| Crystal | Space group | Theory | Remark | Cell volume per atom [Å3/atom] | measured |
|---|---|---|---|---|---|
| Cu2 S4 Si1 Zn1 | Pmn21, #31 | optB86b-vdW | - | 18.1 | volume 18.26 Å³/atom (296 K, diffraction) |
| Ba5In4Te4S7 | Imm2 | SCAN | - | 32.1 | volume 31.43 Å³/atom (293 K, diffraction) |
| Si3 U1 | Pm-3m, #221 | GGA-PBE | - | 16.3 | volume 16.36 Å³/atom (diffraction) |
| AlB2-type ZrB2 | - | BLYP | - | 10.6 | volume 10.18 Å³/atom (diffraction) |
| cubic Laves phase TaCo2 | - | optB88-vdW | - | 12.6 | volume 12.59 Å³/atom (diffraction) |
| monoclinic TlGaSe2 | - | AM05 | it relaxed far from the starting structure | 28.6 | volume 28.00 Å³/atom (diffraction) |
| Zr3Al | Pm-3m | LAK | - | 22.1 | volume 21.18 Å³/atom (diffraction) |
| Na3Li(SO4)2·6H2O | R3c, #161 | BLYP | - | 10.4 | - |